DFT results

Q: What does r2SCAN meta-GGA give for rhombohedral Ce2Rh3Al in R-3m, rhombohedral (at the lattice parameters of La2Rh3Al) (remark: doubtful)?
A: The compression modulus is 82 GPa.

Task: estimate the PET-OMat-S (machine-learned potential) result for tetragonal Ca2VInAl2S8 in P-42m, tetragonal.
Answer: compression modulus 36 GPa

Task: estimate the SevenNet-0 (machine-learned potential) result for rhombohedral Cr2ZnC in R-3m, rhombohedral.
Answer: compression modulus 154 GPa

Task: estimate the PET-OMat-S (machine-learned potential) result for rhombohedral HfTaCr2C4 in R-3m, rhombohedral.
Answer: compression modulus 214 GPa

Q: What does DFT (PBEsol) give for Ta4CoW5 in P4/mmm?
A: The compression modulus is 264 GPa.

Task: estimate the r2SCAN meta-GGA result for tetragonal YRhC in P4_2/mmc, tetragonal (at the lattice parameters of YCoC).
Answer: compression modulus 201 GPa

Q: What does PET-OMAD-S (machine-learned potential) give for hexagonal rhenium diboride in P6_3/mmc, hexagonal?
A: The compression modulus is 321 GPa.
When ReB2 (hexagonal ReB2, P63/mmc) is measured, the bulk modulus is 360 GPa (synchrotron powder XRD in diamond anvil cell).

Task: estimate the PET-OMAD-S (machine-learned potential) result for trigonal thallium(I) selenide in P-3m1, trigonal.
Answer: compression modulus 20 GPa

Task: estimate the DFT (PBEsol) result for tetragonal TbYIn2Al4 in P4/mmm, tetragonal.
Answer: compression modulus 74 GPa

Q: What does PET-OMat-S (machine-learned potential) give for triclinic Ag2HgGeSe2Te2 in P1, triclinic (ordered, space group P1, 50% unlike pairs)?
A: The compression modulus is 28 GPa.

Task: estimate the MACE-MPA-0 (machine-learned potential) result for tetragonal VMnCoGe in P4mm, tetragonal.
Answer: compression modulus 165 GPa

Q: What does r2SCAN meta-GGA give for RuAl2 in Fm-3m?
A: The compression modulus is 137 GPa.

Q: What does HSE06+D3(BJ) give for 1T-palladium diselenide?
A: The compression modulus is 86 GPa.

Task: estimate the MACE-MPA-0 (machine-learned potential) result for monoclinic Nb8Ni3Au in C2/m, monoclinic.
Answer: compression modulus 192 GPa

Task: estimate the DFT (PBEsol) result for cubic V3GaC in Pm-3m, cubic (at the lattice parameters of Ti3GaC).
Answer: compression modulus 110 GPa

Task: estimate the SevenNet-0 (machine-learned potential) result for hexagonal Zr3VSb2As2 in P-6m2, hexagonal.
Answer: compression modulus 91 GPa